InBaP (space group Pnma) / r2SCAN / bulk modulus B 42 GPa
SnKSb (space group P63mc) / r2SCAN+rVV10 / bulk modulus B 26 GPa
chromium diboride (CrB2) (space group R-3m) / r2SCAN / bulk modulus B 281 GPa [measured: CrB2 (P6/mmm): bulk modulus 230 GPa (powder, high-pressure X-ray diffraction)]
ErNaCl4 (space group P2/c) / r2SCAN / bulk modulus B 22 GPa
AlGaMn4 (space group P-1) / r2SCAN / bulk modulus B 84 GPa
monoclinic hafnium oxide / r2SCAN+rVV10 / bulk modulus B 193 GPa [measured: bulk modulus 195 GPa (X-ray diffraction under pressure)]
Ni7CoSi8 (space group P-1) / r2SCAN / bulk modulus B 185 GPa
Mg24Zn7CrTe32 (space group P-42m) / r2SCAN+rVV10 / bulk modulus B 41 GPa
cubic pyrochlore lead pyrotantalate / r2SCAN / bulk modulus B 173 GPa
Pt3Ru (space group P4/mmm) / r2SCAN / bulk modulus B 286 GPa
TiZrCa2Si2O10 (space group P-1) / r2SCAN+rVV10 / bulk modulus B 130 GPa
Cu2BaGeS4 (space group P3121) / r2SCAN / bulk modulus B 63 GPa
ZnNi3 (space group P63/mmc) / r2SCAN / bulk modulus B 191 GPa
Co3Fe2Ge (space group P-3m1) / r2SCAN / bulk modulus B 206 GPa
PdSe (space group R-3m) / r2SCAN+rVV10 / bulk modulus B 68 GPa
W5Ta6Ti (space group P2/m) / r2SCAN / bulk modulus B 231 GPa